PBEsol run on LiIn2Ge (No. 225) finished: calculated band gap = 0.00 eV
PBEsol run on cubic BaCl2 (No. 225) finished: calculated band gap = 5.49 eV
r2SCAN run on RhSe2 (No. 136) finished: calculated band gap = 0.00 eV [lab value: RhSe2 (phase not stated): optical gap 0.6 eV (300 K, direct)]
AM05 run on hcp Cd finished: calculated band gap = 0.00 eV [lab value: band gap 0 eV (a metal, no gap)]
B3LYP run on Al2PAs (P-4m2) finished: calculated band gap = 2.59 eV
HSE03 run on Ca3NSb (Pm-3m) finished: calculated band gap = 0.92 eV
HSE06 run on MgZnSe2 (No. 156) finished: calculated band gap = 2.81 eV
GW (G0W0@PBE) run on zinc-blende BeS (F-43m), +1.5% uniaxial strain along [111] finished: calculated band gap = 4.38 eV [lab value: unstrained BeS (F-43m): band gap 5.5 eV]
GW (G0W0@PBE) run on AlGaF6 (No. 148) finished: calculated band gap = 10.68 eV
PBE run on 3R-AgInO2, -1% isotropic strain within the (0001) plane finished: calculated band gap = 0.29 eV [lab value: unstrained AgInO2 (R-3m): band gap 2.0 eV]
PBE run on LiInO2 (I41/amd), -1% biaxial strain in the (001) plane finished: calculated band gap = 1.97 eV [lab value: unstrained LiInO2 (tetragonal, I41/amd): band gap 4.0 eV (powder, UV-vis diffuse reflectance)]
PBEsol run on phi-AgIn2, -1% isotropic strain within the (001) plane finished: calculated band gap = 0.00 eV [lab value: unstrained AgIn2 (C16, I4/mcm): band gap 0 eV (a metal, no gap)]
GW (G0W0@PBE) run on B2NP (P3m1) finished: calculated band gap = 1.29 eV
PBE run on cubic ReO3, +2.4% (001) biaxial strain, out-of-plane dimension fixed finished: calculated band gap = 0.00 eV [lab value: unstrained ReO3 (Pm-3m): band gap 0 eV (metallic, no gap)]
HSE06@PBE run on layered α-LiAlO2, P = 4.5 GPa finished: calculated band gap = 8.62 eV
LDA run on β-SrCN2 finished: calculated band gap = 2.91 eV
PBEsol run on NbH2 (No. 225), same cell size and shape as VH2 finished: calculated band gap = 0.00 eV
r2SCAN run on rutile GeO2, +1.5% (001) biaxial strain, out-of-plane dimension fixed finished: calculated band gap = 1.96 eV [lab value: unstrained GeO2 (rutile, P42/mnm): band gap 4.6 eV (single crystal, spectroscopic ellipsometry)]
LAK run on KLaO2 (No. 166) finished: calculated band gap = 4.26 eV
GW (G0W0@PBE) run on antifluorite Rb2Te finished: calculated band gap = 3.40 eV [lab value: Rb2Te (phase not stated): band gap 3.3 eV]
rSCAN run on InAl3P4 (No. 160) finished: calculated band gap = 1.48 eV
PBE0@PBE run on AlB3N4 (P-43m) finished: calculated band gap = 5.63 eV
HSE06@PBE run on BaS3 (No. 113), -1% isotropic strain within the (110) plane finished: calculated band gap = 2.36 eV [lab value: BaS3 (P-421m): optical gap 2.6 eV (give or take 0.1, at room temperature, from a Tauc plot of transmittance, on a polycrystalline film)]
HSE06@PBE run on cubic diamond (C), P = 9 GPa finished: calculated band gap = 5.33 eV [lab value: C (diamond, Fd-3m) at ambient pressure: band gap 5.47 eV (300 K)]